First-principles data

We ran HSE06 on Be2 Cd3 S1 Te4 in Cm and found that its calculated VBM–CBM gap is 2.0 eV.
We ran GAM on Cd2 Mg1 S4 Zn1 in P-42m and found that its direction-averaged hole mass mh (harmonic mean) is 0.504 m₀, its isotropic shear modulus μ (Hill approximation) is 22.16 GPa, its Hill-averaged Young's modulus is 58.34 GPa, its C11 is 70.58 GPa and its C12 is 44.16 GPa.
We ran r2SCAN on Ag1 Al1 Cu1 In1 Te4 in I-4 and found that its C33 is 64.05 GPa, its C44 is 26.55 GPa, its Poisson's ratio νH in the Hill approximation is 0.324, its polycrystalline longitudinal elastic wave velocity vl is 3.654 km s⁻¹, its transverse sound velocity vt of the polycrystalline aggregate is 1.866 km s⁻¹ and its Debye temperature from elastic wave velocities is 199.4 K.
We ran PBEsol on V2AgO6 in P-1 and found that its longest O bond length in the first coordination shell is 1.983 Å.
We ran PET-OMat-S (machine-learned potential) on Cd1 Fe1 La2 O6 in R-3 (remark: without LO-TO splitting) and found that its ω_max(Γ) is 570 cm-1.
We ran LDA on Mg4 Pb3 S6 Se1 in R3m and found that its CBM effective mass is 0.77 m₀.
When C2 Mo2 N3 Zr3 in R3m (at a pressure of 5 GPa) is calculated with HSE06, the volume per atom is 11 Å^3/atom.
We ran rev-vdW-DF2 on F4 H2 Zn1 in C2/m and found that its CBM effective mass is 0.52 m₀.
We ran evGW@r2SCAN on Cd3 Mg2 S2 Te3 in R3m and found that its calculated VBM–CBM gap is 1.8 eV.
We ran r2SCAN+D3(BJ) on Br1 F1 O2 in Cc (remark: doubtful: two programs disagree under rev-vdW-DF2) and found that its direction-averaged hole mass mh (harmonic mean) is 1.730 m₀.
When Ce1 Ni1 Si1 in I41md is calculated with MACE-MPA-0 (machine-learned potential), the C44 is 17.29 GPa, the Poisson's ratio νH in the Hill approximation is 0.389, the polycrystalline longitudinal elastic wave velocity vl is 4.435 km s⁻¹, the transverse sound velocity vt of the polycrystalline aggregate is 1.891 km s⁻¹ and the Debye temperature from elastic wave velocities is 238.3 K.
We ran r2SCAN on La4GeSi3 in Pmm2 (+0.75% biaxial strain in the (001) plane) and found that its a is 4.055 Å, its lattice constant b is 4.645 Å, its c-axis lattice parameter is 11.25 Å, its mass density is 5.585 g/cm3, its mean NN distance is 2.878 Å and its smallest first-neighbour distance of lanthanum is 3.174 Å.
We ran rMS-RPBEl on Co1 Ga1 Hf1 Pd1 in F-43m and found that its volume per atom is 15 Å^3/atom.
When WO3 in P-421m is calculated with HSE06, the a is 7.558 Å, the c-axis lattice parameter is 3.893 Å, the mass density is 6.925 g/cm3, the mean NN distance is 1.783 Å, the smallest first-neighbour distance of oxygen is 1.758 Å and the longest O bond length in the first coordination shell is 2.008 Å. Experiment gives WO3 (monoclinic, P21/c) a density of 7.2 g/cm³.
When TaFeSb in P63mc (on the lattice of ZrFeSb) is calculated with PBEsol, the mean NN distance is 2.533 Å and the ⟨d⟩ from the Ta site to its 14 NNs is 3.082 Å.
We ran r2SCAN+rVV10 on Sb2STe2 in R-3m (remark: doubtful: the gap is so narrow that the bands may be inverted) and found that its CBM effective mass is 0.08 m₀.
We ran PBEsol on Cu2Bi2O7 in C2/m and found that its electronic density of states near the Fermi level (within about 0.4 eV) is 0.450 states/eV per atom.
We ran r2SCAN on As2 Ca1 Cu6 in P4/mmm (sheared by +1.12% between the [110] and [001] axes) and found that its electronic density of states near the Fermi level (within about 0.2 eV) is 0.299 states/eV per atom.
When InAl4P4Sb in Imm2 is calculated with SOGGA11, the volume per atom is 23 Å^3/atom.
We ran PBEsol on CdCr2Te4 in Fd-3m and found that its mass density is 6.369 g/cm3, its mean NN distance is 2.722 Å, its a is 11.49 Å and its ⟨d⟩ from the Te site to its 4 NNs is 2.730 Å.
We ran LDA on As1 Au1 O2 Ti4 in P-6m2 and found that its electronic density of states near the Fermi level (within about 0.2 eV) is 0.474 states/eV per atom.
When Sr2SiS4 in P21/m is calculated with MS-B86bl, the CBM effective mass is 0.87 m₀.
When Co1 Si1 V1 in Pnma is calculated with r2SCAN, the volume per atom is 12 Å^3/atom. Experimentally, it has a volume of 12.23 Å³/atom (293 K, diffraction).
When C4 Ta4 Zr1 in I4/m is calculated with PET-MAD-S 1.6 (machine-learned potential), the C44 is 82.35 GPa, the Poisson's ratio νH in the Hill approximation is 0.280, the polycrystalline longitudinal elastic wave velocity vl is 5.548 km s⁻¹, the transverse sound velocity vt of the polycrystalline aggregate is 3.068 km s⁻¹ and the Debye temperature from elastic wave velocities is 437.4 K.